Simulation summary

AM05 run on zinc-blende ZnS (F-43m, cubic) finished: volume = 19.2 A^3/atom; vs experimental value: volume = 19.78 Å³/atom (diffraction)
DFT-PBEsol run on AlInScN3 (P3m1, trigonal), +2% uniaxial strain along [0001] finished: volume = 10.8 A^3/atom
PBE+D2 run on 2H-YCuO2 (P6_3/mmc, hexagonal) finished: volume = 15.1 A^3/atom
PET-OMAD-S (machine-learned potential) run on diamond (carbon) finished: volume = 5.6 A^3/atom; vs experimental value: volume = 5.67 Å³/atom (313 K, diffraction)
PET-OMAD-S (machine-learned potential) run on Zn2BaSi2 (I4/mmm, tetragonal) finished: volume = 19.8 A^3/atom
PET-MAD-S 1.6 (machine-learned potential) run on D022 NbAl3 (I4/mmm), at 10 GPa finished: volume = 14.7 A^3/atom
DFT-PBEsol run on InAu2Sb (P-6m2) finished: volume = 22.4 A^3/atom
MEAM (force field) run on Li (Im-3m), at 1 GPa finished: volume = 19.8 A^3/atom; vs experimental value: Li (Im-3m) at ambient pressure: volume = 21.61 Å³/atom (293 K, diffraction)
DFT-PBE run on AlTi2N MAX phase finished: volume = 13.3 A^3/atom
PET-OMAD-S (machine-learned potential) run on rock-salt ZnO (Fm-3m) finished: volume = 9.7 A^3/atom; vs experimental value: ZnO (P63mc): volume = 11.80 Å³/atom (diffraction)
DFT-PBEsol run on ordered Cs0.5K0.5I (P4/mmm, tetragonal) finished: volume = 50.5 A^3/atom
PET-OMat-S (machine-learned potential) run on famatinite-type InGa3P4 (I-42m) finished: volume = 22.2 A^3/atom
PET-MAD-S 1.6 (machine-learned potential) run on HfNb2C (P6_3/mmc, hexagonal) finished: volume = 16.1 A^3/atom
MACE-MPA-0 (machine-learned potential) run on CoAl5 (P2/m) finished: volume = 14.6 A^3/atom
DFT-PBEsol run on platinum (Pt), +1.5% uniaxial strain along [110] finished: volume = 15.1 A^3/atom; vs experimental value: unstrained Pt (Fm-3m): volume = 15.08 Å³/atom (diffraction)
DFT-r2SCAN run on rock-salt LaTe (Fm-3m), at 4.5 GPa finished: volume = 32.1 A^3/atom; vs experimental value: LaTe (Fm-3m) at ambient pressure: volume = 33.11 Å³/atom (diffraction)